DFT results

Compound & Symmetry & Functional & Result & lab value \\
\hline
trogtalite (CoSe$_2$) & - & revTPSS & unit-cell parameter a 5.787 Å & a = 5.87 Å (trogtalite) \\
SrMgF$_4$ & No. 4 & SCAN & unit-cell parameter a 7.422 Å; b 16.806 Å; unit cell dimension c 7.749 Å; unit cell parameter beta 104.98 degrees & - \\
zero-dimensional perovskite Cs$_4$PbBr$_6$ & - & revPBE & unit-cell parameter a 14.563 Å; unit cell dimension c 17.987 Å & a = 13.73, c = 17.32 Å (diffraction) \\
delta-YH$_2$ & - & vdW-DF3-opt2 & unit-cell parameter a 5.180 Å & a = 5.205 Å (CaF2 type) \\
C15 ZrFe$_2$ & No. 227 & LAK & unit-cell parameter a 7.289 Å & a = 7.05 Å (C15) \\
Co$_2$Al$_5$ & No. 194 & revTPSS & unit-cell parameter a 7.600 Å; unit cell dimension c 7.522 Å & a = 7.656, c = 7.593 Å \\
spinel FeCr$_2$O$_4$ & - & rVV10 & unit-cell parameter a 8.414 Å & a = 8.378 Å (powder) \\
Cs$_2$In$_2$(Te$_4$O$_{10}$)(TeO$_3$)$_2$ & No. 2 & r²SCAN+rVV10 & unit-cell parameter a 5.806 Å; b 7.705 Å; unit cell dimension c 11.281 Å; unit-cell parameter α 79.61 degrees; unit cell parameter beta 89.35 degrees; interaxial angle gamma 68.94 degrees & - \\
Fe$_2$CoGa & No. 216 & RPBE & unit-cell parameter a 5.795 Å & - \\
lanthanum orthoferrite (LaFeO$_3$) & - & RPBE & unit-cell parameter a 5.726 Å; b 7.964 Å; unit cell dimension c 5.601 Å & a = 5.563, b = 7.842, c = 5.546 Å (50 K, diffraction, on the paper's own axes) \\
Magnéli phase Ti$_4$O$_7$ & - & optB88-vdW & unit-cell parameter a 5.601 Å; b 6.916 Å; unit cell dimension c 7.140 Å; unit-cell parameter α 64.26 degrees; unit cell parameter beta 71.31 degrees; interaxial angle gamma 75.31 degrees & a = 5.593 Å (X-ray diffraction, on the paper's own axes) \\
tetragonal YPO$_4$ & - & revTPSS & unit-cell parameter a 6.935 Å; unit cell dimension c 6.031 Å & a = 6.885, c = 5.982 Å \\
zircon ErVO$_4$ & - & AM05 & unit-cell parameter a 7.069 Å; unit cell dimension c 6.200 Å & a = 7.095, c = 6.271 Å (single crystal, single-crystal X-ray diffraction) \\
BaMnF$_4$ & No. 36 & SCAN & unit-cell parameter a 4.232 Å; b 14.961 Å; unit cell dimension c 5.935 Å & a = 4.219, b = 15.098, c = 6.001 Å (245 K, diffraction, on the paper's own axes) \\
ScSI & No. 59 & revTPSS & unit-cell parameter a 3.901 Å; b 5.099 Å; unit cell dimension c 11.040 Å & - \\
LiCa3OsO6 & R-3c & BEEF-vdW & unit-cell parameter a 9.398 Å; unit cell dimension c 10.868 Å & a = 9.274, c = 10.78 Å (290 K, diffraction) \\
full-Heusler LiPd$_2$Ge & - & r²SCAN0 & unit-cell parameter a 5.988 Å & a = 6.008 Å (Heusler L21, 300 K, powder XRD) \\
Nd2Zr2O7 & Fd-3m & revPBE+D3 & unit-cell parameter a 10.707 Å & a = 10.661 Å (pyrochlore) \\
rock-salt BaO & Fm-3m & optB88-vdW & unit-cell parameter a 5.541 Å & a = 5.539 Å (NaCl type, 298 K) \\
δ-TaN & Fm-3m & r²SCAN-L & unit-cell parameter a 4.414 Å & a = 4.336 Å (δ, NaCl type, 298 K) \\
gamma′-Fe4N & Pm-3m & r²SCAN0 & unit-cell parameter a 3.813 Å & a = 3.795 Å (γ', precipitates in nitrided R9 steel surface, X-ray diffraction) \\
Nd$_{10}$OSe$_{14}$ & No. 142 & HSEsol & unit-cell parameter a 15.524 Å; unit cell dimension c 20.526 Å & a = 15.598, c = 20.629 Å (293 K, diffraction) \\
KBaB$_5$O$_9$ & No. 14 & optB86b-vdW & unit-cell parameter a 6.700 Å; b 14.465 Å; unit cell dimension c 8.391 Å; unit cell parameter beta 104.66 degrees & - \\
EuGa$_2$Se$_4$ & No. 70 & BLYP & unit-cell parameter a 13.216 Å; b 22.104 Å; unit cell dimension c 22.415 Å & a = 12.736, b = 21.336, c = 21.579 Å (diffraction, on the paper's own axes) \\